DFT results

Calculations on Sr$_{2}$MgAg$_{2}$ in C2/c, #15 with DFT (r2SCAN) yield a plasma frequency of 3.64 eV, a rms Fermi velocity of 5.25 ×10⁵ m/s, a resistivity times mean free path of 21.2 ×10⁻¹⁶ Ω m², a lowest plasma frequency of 3.40 eV, a highest plasma frequency of 4.06 eV and a resistivity times mean free path along best axis of 17.9 ×10⁻¹⁶ Ω m².
With r2SCAN+U, we obtain for Ce$_{4}$UO$_{10}$ in I4/m, #87 a nearest neighbours (U–O) of 2.29 Å and a nearest neighbours (Ce–O) of 2.35 Å.
With hybrid DFT (HSE06), we obtain for K2CeErSe4 in P2/m (remark: 4f levels left out) a calculated least direct gap of 2.81 eV.
With DFT (r2SCAN), we obtain for LaNi$_{2}$Cu in R-3m, #166 a bulk modulus of 114 GPa.
With r2SCAN+rVV10, we obtain for Ca$_{2}$AgBi in P4/mmm, #123 a states at Fermi level with spin-orbit coupling of 0.30 per eV per atom.
Calculations on CaLaAg in I4mm, #107 with DFT (r2SCAN) yield a mean Bader basin volume (Ca) of 18.6 Å³, a mean Bader basin volume (La) of 39.1 Å³ and a mean Bader basin volume (Ag) of 37.0 Å³.
With r2SCAN+rVV10, we obtain for Cs2CaMgAs2 in Ibam a volume of 33.1 Å³/atom.
Calculations on Ni5InTe in P4/mmm with DFT (r2SCAN) yield a field gradient Vzz (In) of -3.59 ×10²¹ V/m², a field gradient's asymmetry (In) of 0.00, a quadrupole coupling size (In) of 67.0 MHz, a highest NQR line (In) of 11.2 MHz, a field gradient Vzz (Te) of 4.79 ×10²¹ V/m² and a field gradient's asymmetry (Te) of 0.00.
Calculations on ordered Hf$_{0.25}$Zr$_{0.75}$Sb$_{0.5}$As$_{0.5}$ in P3m1, #156 with DFT (r2SCAN) yield a volume of 22.2 Å³/atom.
Calculations on Sc$_{5}$Au$_{6}$Al in Immm, #71 with DFT (r2SCAN) yield a mean Bader basin volume (Sc) of 10.9 Å³, a mean Bader basin volume (Au) of 26.9 Å³ and a mean Bader basin volume (Al) of 8.6 Å³.
With DFT (r2SCAN), we obtain for ordered Mg$_{0.2}$Zn$_{0.8}$O in P3m1, #156 a bulk over shear modulus of 3.30, a longitudinal sound speed of 6.28 km/s, a transverse sound speed of 2.92 km/s, a mean sound speed of 3.29 km/s, a Debye temperature of 430 K and a minimum lattice thermal conductivity of 1.3 W/(m K).
With DFT (r2SCAN), we obtain for MgRu2Sn in Fm-3m an elastic constant (C11) of 257 GPa, an elastic constant (C12) of 133 GPa and an elastic constant (C44) of 113 GPa.
Calculations on InGa2Al in P4/mmm with DFT (r2SCAN) yield an electrons per atom (filled shells, Ga 4p) of 1.9, a band centre from the Fermi level (filled shells, Ga 4p) of -4.05 eV, an electrons per atom (filled shells, Al 3p) of 1.9 and a band centre from the Fermi level (filled shells, Al 3p) of -4.88 eV.
With r2SCAN+rVV10, we obtain for Cs$_{2}$S$_{3}$ in Cmc2$_{1}$, #36 a volume of 33.4 Å³/atom. In experiments on it, the volume is 34.21 Å³/atom (diffraction).
With DFT (r2SCAN), we obtain for Y$_{5}$Se in Cm, #8 a states at the Fermi level per eV per atom of its element (Y 4d) of 0.68 and a states at the Fermi level per eV per atom of its element (Se 4p) of 0.049.
With DFT (r2SCAN), we obtain for trippkeite (CuAs$_{2}$O$_{4}$) a net moment of 0.14 μB/atom. As measured, it has a saturation moment per atom of 0.15 μB (tetragonal trippkeite (schafarzikite type), 1.85 K, SQUID magnetization).